At the HSE06 hybrid DFT level, a substitutional gallium impurity at the tin site (8-fold site) in Ni6Cu4Sn3Bi intermetallic (Cm, no. 8) (1 in 9) shows a density of states within about 0.4 eV of the Fermi level of 0.321 states/eV per atom.
According to r2SCAN meta-GGA, NaCuCd4In2S8 (Amm2, no. 38) has an onset of strong absorption (10 per μm) of 2.402 eV, a reflectance at 589 nm of 20.63 %, a refractive index at 589 nm of 2.612, an extinction coefficient at 589 nm of 0.341, a refractive index at 193 nm of 2.342 and an extinction coefficient at 193 nm of 1.531.
At the BLYP level, a (100)-oriented surface of Cu2GeSSe2 (Cmc21, no. 36) (11.5 Å film) shows a calculated band gap of 0.57 eV.
According to r2SCAN meta-GGA, U2Co3Si (P63/mmc) has a density of states within about 0.4 eV of the Fermi level of 0.933 states/eV per atom, a spin polarisation near the Fermi level of 22.87 % and a largest spin moment on one atom of 1.128 μB.
According to r2SCAN meta-GGA, Ga substituting for Si in GeSiN2O (Cc) (16.7% Ga) has a calculated widest gap near the Fermi level of 4.022 eV and a calculated gap between filled and empty levels of 0.000 eV.
According to HSE06 hybrid DFT, a (10-10)-oriented surface of Ba2Ag intermetallic (P-3m1, no. 164) (4.1 Å film) has a work function of 2.33 eV.
At the PET-OMAD-S (machine-learned potential) level, Mg5PdIn2 (I4/mmm) shows a shear modulus (Hill average) of 24.51 GPa, a Young's modulus (Hill average) of 63.79 GPa, a highest zone-centre vibration of the computed cell of 301.0 cm⁻¹, an energy of mixing from Pd3In and Mg3In in the Pm-3m structure of -57.76 meV/atom, a Poisson's ratio (Hill average) of 0.301 and a longitudinal speed of sound in a polycrystal of 4.245 km/s.
According to HSE06 hybrid DFT, a substitutional sulfur impurity at the oxygen site in H4CrO2Cl2 (C2/m, no. 12) (1 in 6) (remark: not the ground state) has a calculated widest gap near the Fermi level of 3.457 eV, a calculated gap between filled and empty levels of 3.457 eV, a net spin moment of the cell of 12 μB and a largest spin moment on one atom of 3.300 μB.
At the r2SCAN meta-GGA level, Ag9Cu intermetallic (P4/m, no. 83) shows a lattice constant a of 6.435 Å, a lattice constant c of 4.041 Å, a density of 10.27 g/cm³, a mean distance to the nearest neighbour of 2.831 Å and a shortest distance between two atoms of 2.816 Å.
At the HSE06 hybrid DFT level, Sb substituting for Al (site 1 of 2) in D022 TaAl3 (I4/mmm) (1 in 27) shows a density of states within about 0.4 eV of the Fermi level of 0.198 states/eV per atom.
At the r2SCAN meta-GGA level, a neutral missing niobium atom (site 2 of 2) in HfNb2TiO8 (hafnium niobium titanium oxide) (Pmm2, no. 25) (24-atom cell) shows a mean outward shift of the defect site's first shell of neighbours of 0.174 Å and a largest shift of a host atom of 0.370 Å.
According to SevenNet-0 (machine-learned potential), the (001) surface of NiAl3 (Pnma) (4.8 Å film) has a surface energy of 0.85 J/m2.
According to r2SCAN meta-GGA, a (100)-oriented surface of Cd3Hg2S4Se (I-4m2, no. 119) (6.3 Å film) has a surface energy of 0.39 J/m2.
According to DFT (PBEsol), the (001) surface of GaVO4 (C2/m) (6.2 Å film) has a surface energy of 0.38 J/m2.
According to DFT (PBEsol), a neutral missing nitrogen atom in ScTiN (scandium titanium nitride) (Pnma, no. 62) (24-atom cell, from the pure elements) has a formation energy of 4.70 eV.
At the DFT (PBEsol) level, a (100)-oriented surface of ThCr2Si2-type SrCo2Si2 (3.9 Å film) shows a surface energy of 1.73 J/m2.
According to r2SCAN+rVV10, a substitutional mercury impurity at the aluminum site (site 2 of 3) in La2PtCu3Al4 intermetallic (C222, no. 21) (1 in 12) has a substitution energy of 0.59 eV.
At the DFT-LDA level, a two-dimensional crystal of Sn2S3 (ditin trisulfide) (P21/m, no. 11) (1 layer) shows an ionization potential of 5.82 eV. As measured, Sn2S3 (Pnma) has an ionisation energy of 4.66 eV (single crystal, XPS valence band edge and secondary electron cutoff).
According to PET-OMat-S (machine-learned potential), the (11-20) surface of PbSn2Se2Te (P3m1) (6.5 Å film) has a surface energy of 0.34 J/m2.
According to DFT (PBEsol), a neutral missing tellurium atom (site 1 of 2) in Y8SiBi3Te4 (R-3m, no. 166) (32-atom cell) has a density of states within about 0.4 eV of the Fermi level of 0.449 states/eV per atom.
At the DFT (PBEsol) level, a substitutional scandium impurity at the chromium site in CrMnO4 (chromium manganese oxide) (Cmcm, no. 63) (1 in 6) (remark: not the ground state; doubtful: the moment doesn't fit the electron count, so bands are partly filled on this k-mesh) shows a net spin moment of the cell of 26.72 μB and a largest spin moment on one atom of 3.380 μB.
At the HSE06 hybrid DFT level, a (11-20)-oriented surface of Pt2NiGe4 (platinum nickel germanide) (R-3m, no. 166) (9.8 Å film) (remark: doubtful: the cells may differ in a second way, such as a distortion that only some of them made, so their differences needn't come from the stated change) shows a work function of 4.86 eV.
According to WC, the (010) surface of Ga5NPAs3 (Cm) (5.7 Å film) (remark: doubtful: it includes the strain energy of another functional's geometry) has a surface energy of 0.75 J/m2.
At the r2SCAN meta-GGA level, Hf2TaW3Sn2 intermetallic (Cm, no. 8) shows a calculated band gap of 0.00 eV.